First-principles data

DFT (PBEsol) predicts that alpha-LiGaO2 has a cell volume per atom of 8.9 Å3/atom. Measurements on LiGaO2 (Pna21) find a volume of 10.75 Å³/atom (diffraction).
DFT (PBEsol) gives WNi3GeSi3 in Pm a mass per unit volume of 8.331 g/cm^3, a mean nearest-neighbour distance of 2.347 angstrom, a lattice parameter a of 5.665 angstrom, a b lattice parameter of 2.914 angstrom, a unit-cell parameter c of 6.242 angstrom and a β (conventional cell) of 91.02 deg.